DFT results

At the DFT (PBE) level, a sheet of Sb2Se3 shows an E_vac − E_CBM of 5.0 eV.
At the DFT (PBEsol) level, cubic In₄CN₃ in Pm3̄m (with the lattice vectors of Hf₄CN₃) shows a bulk modulus B of 268 GPa.
Measurements on SnSb2Te4 (R-3m) find a volume of 31.94 Å³/atom (diffraction). According to PET-OMAD-S (machine-learned potential), tetragonal SnSb₂Te₄ in I4̄m2 has an atomic volume of 32 Å3/atom.
According to DFT (PBE), a 2D sheet of VSe₂ (with the lattice vectors of NbSe₂) has an E_vac − E_VBM of 5.6 eV.
According to DFT (r2SCAN), trigonal InBNSb in P3m1 has an atomic volume of 17 Å3/atom.
At the PET-OMat-S (machine-learned potential) level, Cr₂AlB₂ MAB phase (+1% (100) biaxial strain) shows an atomic volume of 10 Å3/atom.
Measurements on unstrained TiSi2 (C49, Cmcm) find a band gap of 0 eV (metallic, no gap). At the DFT-LDA level, C49-TiSi₂ ([010] axis strained uniaxially by +2%) shows a theoretical bandgap energy of 0.0 eV.
At the PBE+D3(BJ) level, trigonal Al₄TeSe₂S in P3m1 shows a bulk modulus B of 30 GPa.
At the rev-vdW-DF2 level, monoclinic W₄SSe₆Te in Cm (ε_biax = -2.25% in the (100) plane, all other strains zero) (remark: doubtful) shows a me* of 0.43 m_e.
According to SevenNet-0 (machine-learned potential), Fe8CoNi3 in P-3m1 has a C44 of 53.91 GPa, a ν_VRH of 0.380, a polycrystalline longitudinal elastic wave velocity vl of 6.207 km/s, a polycrystalline transverse sound velocity of 2.730 km/s and an elastic Debye temperature θD of 420.5 K.
At the MACE-MPA-0 (machine-learned potential) level, orthorhombic Sc₂PbTiO₆ in Pmn2₁ shows a bulk modulus B of 127 GPa.
According to MACE-MPA-0 (machine-learned potential), rhombohedral Li₂SbNbO₆ in R3̄ has an atomic volume of 11 Å3/atom.
According to DFT (r2SCAN), K2In3Ga3 in R3m (remark: doubtful: it includes the strain energy of another functional's geometry) has an E_form of 0.1 eV per atom.
At the DFT (PBE) level, monoclinic SbP₄TaO₁₀ in Pc (-1.5% (010) biaxial strain) shows a strain-induced change in total energy of 1.147 meV/atom and an average in-plane normal stress (+ tensile, − compressive) of -0.756 GPa.
At the DFT (r2SCAN) level, cubic SrWO₃ shows a ρ_calc of 8.348 g/cc, an average distance from each atom to its closest neighbor of 2.161 angstrom, a cell parameter a of 3.991 angstrom and an average distance from the Sr site to its 12 nearest neighbors of 2.822 angstrom.
At the rigid-ion Morse (force field) level, trigonal MnZnO₂ in P3m1 ([11̄00] axis strained uniaxially by +0.8%) (remark: not the ground state) shows a strain-induced change in total energy of 0.186 meV/atom and a stress along the uniaxial loading direction (positive for tension) of 0.584 GPa.
At the Stillinger-Weber (force field) level, trigonal Cd₇ZnTe₈ in P3m1 shows a bulk modulus B of 44 GPa.
At the DFT (PBE) level, tetragonal Cd₇Si in P4/mmm (remark: doubtful) shows a density of electronic states g(E) within roughly 0.2 eV on either side of the Fermi level of 0.407 states/eV per atom.
When CdTe (P63mc) is measured, the band gap is 1.47 eV (film, UV-Vis absorption). At the DFT (PBEsol) level, wurtzite CdTe in P63mc (-1% biaxial strain in the (0001) plane) shows a theoretical Eg^dir of 0.676 eV.
At the PET-OMAD-S (machine-learned potential) level, rhombohedral In₂NP in R3̄m shows an atomic volume of 16 Å3/atom.
Measurements on HgTe (cubic, F-43m) find a density of 8120 kg/m³. At the DFT-LDA level, wurtzite HgTe shows a ρ_calc of 8.100 g/cc, an average distance from each atom to its closest neighbor of 2.794 angstrom, a cell parameter a of 4.557 angstrom, a lattice parameter c of 7.482 angstrom and an average distance from the Hg site to its 4 nearest neighbors of 2.796 angstrom.
According to PBE+D2, a sheet of SiPH6F (remark: doubtful) has an E_vac − E_VBM of 7.2 eV.
According to DFT (PBE), orthorhombic MnFe₂Pt₂Ni₇ in Pmmm has a density of electronic states g(E) within roughly 0.4 eV on either side of the Fermi level of 0.874 states/eV per atom, a near-EF spin polarization of -36.62 % and a maximum local spin moment of 3.517 μ_B.
At the MACE-MPA-0 (machine-learned potential) level, ZrTaW4N6 in P3m1 (+1.5% biaxial strain in the (0001) plane, other dimensions held) shows a strain-induced change in total energy of 8.048 meV/atom and an average in-plane normal stress (+ tensile, − compressive) of 7.803 GPa.
Experimentally, MgS (Fm-3m) has a highest zone-centre phonon of 240 cm⁻¹ (infrared spectroscopy). According to PET-OMAD-S (machine-learned potential), rock salt MgS (remark: without LO-TO splitting) has a highest phonon wavenumber at q = 0 (without LO–TO splitting) of 250 1/cm.
According to DFT (PBEsol), orthorhombic BaZrGe₂O₇ in Imma has a cell parameter a of 6.842 angstrom, a length of lattice vector b of 7.235 angstrom, a lattice parameter c of 10.44 angstrom, a ρ_calc of 6.246 g/cc and an average distance from each atom to its closest neighbor of 1.984 angstrom.
At the GFN1-xTB (tight binding) level, trigonal Pb₃SeTe₂ in P3̄m1 (3 GPa) shows an atomic volume of 28 Å3/atom.
As measured, unstrained LiNbO3 (R3c) has a smallest direct gap of 3.9 eV (single crystal, 298 K, direct transition). According to GW (G0W0 from PBE), tetragonal LiNbO₃ in P4mm (shear strain of +3.38% between the [001] and [110] directions) has a theoretical Eg^dir of 4.217 eV.
According to DFT (PBE), tetragonal TiCoNiAl in P4mm has an E_form of -0.5 eV per atom.
At the DFT (PBE) level, InGaAlP3 in Imm2 (+1.5% biaxial strain in the (001) plane) shows a cell parameter a of 4.050 angstrom, a length of lattice vector b of 4.056 angstrom, a lattice parameter c of 16.75 angstrom, a ρ_calc of 3.674 g/cc, an average distance from each atom to its closest neighbor of 2.435 angstrom and a min. Al–1NN distance of 2.405 angstrom.
At the DFT (PBEsol) level, monoclinic Zr₂TiN₃ in C2/m (ordered C2/m structure with 50% unlike-atom pairs) shows a density of electronic states g(E) within roughly 0.4 eV on either side of the Fermi level of 0.390 states/eV per atom.
At the rev-vdW-DF2 level, tetragonal HfZr₃O₈ in P4̄m2 (+0.8% (001) biaxial strain) shows a strain-induced change in total energy of 2.199 meV/atom and an average in-plane normal stress (+ tensile, − compressive) of 4.404 GPa.